| formula | space group | case | functional | remark | result | experimental value |
|---|---|---|---|---|---|---|
| ordered ZnSe$_{0.5}$Te$_{0.5}$ | P3m1 | - | PET-OMat-S+D3(BJ) (machine-learned potential) | without LO-TO splitting | ω$_{max}$(Γ) 233 cm^-1 | - |
| WPCl | P$\bar{6}$m2 | at a pressure of 2 GPa | LDA | - | atomic volume 16.0 Å^3/atom | - |
| Cs$_2$SiF$_6$ | Fm$\bar{3}$m | keeping the Rb$_2$SiF$_6$ lattice | PBE | - | static relative permittivity 4.5 | - |
| ZrTi4N5 | I4/m | +2.4% uniaxial strain along [100] | AM05 | - | DOS within ~0.2 eV of E$_F$ 0.418 states/eV per atom; strain energy per atom 8.534 meV atom⁻¹; uniaxial normal stress (compression negative) 11.21 GPa | - |
| alpha-BeCl$_2$ | Ibam | - | r2SCAN+D3(BJ) | - | modulus of rigidity (Hill average) 8.35 GPa; Young's modulus (Voigt–Reuss–Hill average) 20.84 GPa; Poisson's ratio ν$_H$ in the Hill approximation 0.247 | - |
| InGaAlP3 | Cm | at 4 GPa | PBE | - | distance from gallium to the furthest atom in its first coordination sphere 2.366 Å; ΔV/V -4.836 % | - |
| ordered Cs$_{0.5}$Rb$_{0.5}$Fe$_2$As$_2$ | C2/m | spins antiparallel between neighbouring (110) planes | PBEsol | - | net magnetic moment μ 0.00 μB per atom | - |
| InGa2AlSb4 | R3m | - | PBEsol | - | atomic volume 30.2 Å^3/atom | - |
| SnSi3 | Pmn21 | - | r2SCAN | without LO-TO splitting | ω$_{max}$(Γ) 487 cm^-1 | - |
| ZrPdS$_4$ | P2/m | +2.4% (100) biaxial strain | r2SCAN+rVV10 | - | lowest Γ-point phonon frequency excluding acoustic modes (imaginary reported as negative) -63.33 cm^-1 | - |
| YF$_3$ | Fm$\bar{3}$m | - | LDA | - | average electron effective mass 0.77 m_e | - |
| ordered Mg$_{0.5}$Zn$_{0.5}$SnO$_3$ | R3 | +2.4% (0001) biaxial strain | PBE+D3(BJ) | - | atomic volume 12.1 Å^3/atom | - |
| ordered W$_{0.5}$Mo$_{0.5}$S$_2$ | P$\bar{6}$m2 | +1.2% (0001) biaxial strain | GFN1-xTB (tight binding) | doubtful: it relaxed to a cell whose proportions differ from the given one's by over 8% | atomic volume 17.7 Å^3/atom | - |
| Ru2PtNiSi4 | Pm | - | PBEsol | doubtful: it includes the strain energy of another functional's geometry | ΔH$_f$ -0.68 eV atom⁻¹ | - |
| ordered MgSn$_{0.5}$Ge$_{0.5}$N$_2$ | Pc | -1% (001) biaxial strain | PET-OMat-S (machine-learned potential) | - | atomic volume 13.0 Å^3/atom | - |
| PtCo$_3$SnS$_2$ | R$\bar{3}$m | +1.6% strain applied along the [0001] axis | PBEsol | - | lattice constant a 5.151 Å; lattice constant c 13.32 Å; crystal density 9.030 g/cm³; mean NN distance 2.279 Å; shortest Co nearest-neighbour distance 2.141 Å; distance from cobalt to the furthest atom in its first coordination sphere 2.141 Å | - |
| ordered Hg$_{0.25}$Zn$_{0.75}$Se$_{0.5}$Te$_{0.5}$ | Pmm2 | - | WC | doubtful: it includes the strain energy of another functional's geometry | ΔH$_f$ -0.42 eV atom⁻¹ | - |
| cubic KBH$_4$ | F$\bar{4}$3m | -1% strain applied along the [110] axis | SevenNet-l3i5 (machine-learned potential) | - | atomic volume 12.5 Å^3/atom | unstrained KBH4 (P42/nmc): volume 12.01 Å³/atom (diffraction) |
| MoSn$_3$S$_8$ | R$\bar{3}$m | - | r2SCAN | - | lattice constant a 7.395 Å; lattice constant c 17.68 Å; crystal density 4.215 g/cm³; mean NN distance 2.499 Å; shortest Sn nearest-neighbour distance 2.587 Å; distance from tin to the furthest atom in its first coordination sphere 2.598 Å | - |
| HgCl2 | Pnma | on the lattice of PbCl2 | PBEsol | - | mean NN distance 2.563 Å; average distance from the Hg site to its 7 nearest neighbors 2.868 Å | - |
| SrPb | Cmcm | - | r2SCAN | doubtful | mean Fermi velocity ⟨v$_F$⟩ 4.842 10⁵ m/s | - |
| GaS | - | isolated sheet, keeping the GaSe lattice | r2SCAN | - | lowest Γ-point phonon frequency excluding acoustic modes (imaginary reported as negative) 72.28 cm^-1 | - |
| K$_5$NaSe$_3$ | P$\bar{6}$2m | - | PBEsol | - | average electron effective mass 0.25 m_e | - |
| ScInAlN$_3$ | P3m1 | +1.5% strain applied along the [11$\bar{2}$0] axis | HSE06 | - | computed energy gap 2.44 eV | - |